{"compound": "Ru2C", "space_group": "Pnnm", "method": "PBEsol+DMFT", "max. long-lived d moment (PM state) [Bohr magnetons]": 0.159, "max. instantaneous d moment [Bohr magnetons]": 1.593, "effective mass enhancement": 1.223}
{"compound": "Sc2SbS", "space_group": "#166", "method": "r²SCAN", "atomic volume [Å^3/atom]": 21.3}
{"compound": "SrCaRh3Mg", "space_group": "#160", "method": "BEEF-vdW", "remark": "doubtful: the average over energy may be far from the value at the Fermi level itself, and can even change the other way", "DOS within ~0.4 eV of EF [states/eV per atom]": 0.952}
{"compound": "Cd3HgZnSTe4", "space_group": "Cm", "method": "r²SCAN", "D_calc [g/cm³]": 6.001, "average nearest-neighbor distance ⟨dNN⟩ [Å]": 2.649, "lattice constant a [Å]": 14.83, "lattice constant b [Å]": 4.487, "unit-cell edge length c [Å]": 10.94, "∠(a, c) of the conventional cell [deg]": 119.4}
{"compound": "γ′-trinickel aluminide", "space_group": "#221", "system": "-0.8% biaxial strain in the (001) plane", "method": "GGA-PBEsol", "DOS within ~0.2 eV of EF [states/eV per atom]": 0.898, "average electron speed at the Fermi level [10⁵ m/s]": 2.384, "spin polarization near the Fermi level [%]": -37.33, "largest single-site spin moment (m_max) [Bohr magnetons]": 0.253, "strain energy [meV per atom]": 1.058, "mean in-plane stress (negative in compression) [GPa]": -1.938, "measured": "unstrained Ni3Al (cubic Cu3Au type (L1_2), Pm-3m): ordered moment 0.075 μB (for Ni, magnetisation)"}
{"compound": "ordered In0.75Al0.25P0.75Sb0.25", "space_group": "#25", "system": "+3% biaxial strain in the (100) plane, other dimensions held", "method": "revTPSS", "strain energy [meV per atom]": 18.97, "mean in-plane stress (negative in compression) [GPa]": 3.807}
{"compound": "Ti2Zr2BiSb", "space_group": "Cmcm", "method": "HSE", "ΔEf [eV per atom]": -0.37}
{"compound": "CsVTe2", "space_group": "#15", "method": "DFT-LDA", "net magnetization [μB per atom]": 0.50}
{"compound": "MgAuZn", "space_group": "#6", "method": "PET-MAD-S 1.6 (machine-learned potential)", "Hill-averaged shear modulus GH [GPa]": 22.72, "Young's modulus (Voigt–Reuss–Hill average) [GPa]": 62.47, "Poisson's ratio (Voigt–Reuss–Hill average)": 0.375, "longitudinal sound speed in the polycrystalline material [km s⁻¹]": 3.444, "speed of sound (shear waves, polycrystal) [km s⁻¹]": 1.542, "Debye temperature ΘD from the average sound velocity [K]": 203.0}
{"compound": "B2NP", "space_group": "#115", "method": "DFT-LDA", "calculated minimum direct band gap [eV]": 0.383}
{"compound": "TiTaMg2", "space_group": "#123", "system": "on the lattice of TiTaIn2", "method": "r²SCAN", "average nearest-neighbor distance ⟨dNN⟩ [Å]": 2.948, "mean distance between the magnesium site and the 12 closest atoms [Å]": 3.002}
{"compound": "Mg2Zn3Te5", "space_group": "I-4m2", "system": "+1.5% uniaxial strain along [110]", "method": "HSE12s", "calculated minimum direct band gap [eV]": 2.487}
{"compound": "YAuAgIn", "space_group": "#216", "method": "r2SCAN-L", "atomic volume [Å^3/atom]": 21.2}
{"compound": "lead metastannate (PbSnO3)", "space_group": "#167", "method": "G0W0+BSE", "index of refraction at 589 nm (excitons included)": 2.549}
{"compound": "HfSnO4", "space_group": "#65", "method": "GGA-PBEsol", "remark": "without LO-TO splitting", "highest-frequency Γ mode without LO–TO splitting [1/cm]": 755}
{"compound": "alumina (Al2O3)", "space_group": "#160", "system": "+2.4% biaxial strain in the (10-10) plane", "method": "DFT-LDA", "calculated band-gap energy [eV]": 4.04, "measured": "unstrained Al2O3 (α (corundum), R-3c): band gap 9.0 eV (approximate value)"}
{"compound": "ordered Sn0.25Ge0.5Si0.25Te2", "space_group": "#81", "method": "HSE", "remark": "doubtful: it relaxed to a cell whose proportions differ from the given one's by over 8%", "calculated minimum direct band gap [eV]": 1.282, "hole effective mass mh* harmonically averaged over directions [mₑ]": 0.403}
{"compound": "MnPt5", "space_group": "#65", "method": "SOGGA", "ΔEf [eV per atom]": -0.21}
{"compound": "cubic Na3Sb", "space_group": "Fm-3m", "system": "-1% uniaxial strain along [001]", "method": "TPSS", "calculated minimum direct band gap [eV]": 0.654, "measured": "unstrained Na3Sb (α, P63/mmc): band gap 1.1 eV"}
{"compound": "RuSeF", "space_group": "#156", "method": "PBEsol+DMFT", "max. long-lived d moment (PM state) [Bohr magnetons]": 0.446, "max. instantaneous d moment [Bohr magnetons]": 1.637, "effective mass enhancement": 1.528}
{"compound": "TaCo2P2", "space_group": "#164", "system": "on the lattice of ZrCo2P2", "method": "r²SCAN", "DOS within ~0.2 eV of EF [states/eV per atom]": 0.550, "direction-averaged ωp [eV]": 3.919, "in-plane Drude plasma frequency [eV]": 3.683, "c-axis Drude plasma frequency [eV]": 4.354, "product of resistivity and electron mean free path, averaged over directions [10⁻¹⁶ Ω m²]": 13.53, "ab-plane ρ × λ [10⁻¹⁶ Ω m²]": 14.75}
{"compound": "Ba2N2Br", "space_group": "C2/c", "system": "-1.6% uniaxial strain along [100]", "method": "HISS", "DOS within ~0.2 eV of EF [states/eV per atom]": 0.149, "strain energy [meV per atom]": 1.004, "σ (uniaxial, tension positive) [GPa]": -0.832}
{"compound": "PdAl", "space_group": "P213", "system": "+2% biaxial strain in the (001) plane", "method": "optB88-vdW", "DOS within ~0.2 eV of EF [states/eV per atom]": 0.275, "strain energy [meV per atom]": 8.334, "mean in-plane stress (negative in compression) [GPa]": 4.406}
{"compound": "MgBeGe2P4", "space_group": "#82", "system": "-1% biaxial strain in the (110) plane", "method": "HSE", "unit-cell edge length c [Å]": 10.60, "D_calc [g/cm³]": 3.239, "average nearest-neighbor distance ⟨dNN⟩ [Å]": 2.264, "d_min(P–first shell) [Å]": 2.192, "maximum first-shell bond length around phosphorus [Å]": 2.465, "perpendicular strain ε⊥ along the (110) normal [%]": 0.639}
{"compound": "Al5N3O3", "space_group": "#25", "method": "HSE", "atomic volume [Å^3/atom]": 11.3}
{"compound": "Heusler FeCo2Sn", "space_group": "Fm-3m", "method": "PET-OMat-S (machine-learned potential)", "ΔEf [eV per atom]": -0.02}
{"compound": "MgCd2Hg2Te5", "space_group": "R3m", "system": "+2% biaxial strain in the (0001) plane", "method": "GGA-PBEsol", "remark": "without LO-TO splitting", "highest-frequency Γ mode without LO–TO splitting [1/cm]": 249}
{"compound": "YTaN2O", "space_group": "#26", "method": "GGA-PBEsol", "bulk elastic modulus [GPa]": 173}
{"compound": "CdZn3SeTe3", "space_group": "R3m", "method": "Stillinger-Weber (force field)", "Hill-averaged shear modulus GH [GPa]": 25.20, "Young's modulus (Voigt–Reuss–Hill average) [GPa]": 66.22, "C11 [GPa]": 102.1, "C12 [GPa]": 47.12, "C13 [GPa]": 36.85, "C33 [GPa]": 89.76}
{"compound": "Mg2CdPd3Zn2", "space_group": "Immm", "method": "HISS", "DOS within ~0.4 eV of EF [states/eV per atom]": 0.212, "mixing energy relative to Mg3Pd3Zn2 and Cd3Pd3Zn2 in the Immm structure [meV per atom]": -16.84}
{"compound": "Ba2SeH2", "space_group": "#164", "method": "r²SCAN", "lowest Γ-point phonon frequency excluding acoustic modes (imaginary reported as negative) [1/cm]": 70.71, "⟨ε∞⟩": 4.045, "orientationally averaged refractive index in the long-wavelength limit": 2.011, "linear birefringence (e-ray index minus o-ray index)": -0.006}
{"compound": "ordered Ba2Sb0.5As0.5", "space_group": "#123", "method": "PET-OMat-S (machine-learned potential)", "ΔEf [eV per atom]": -0.86}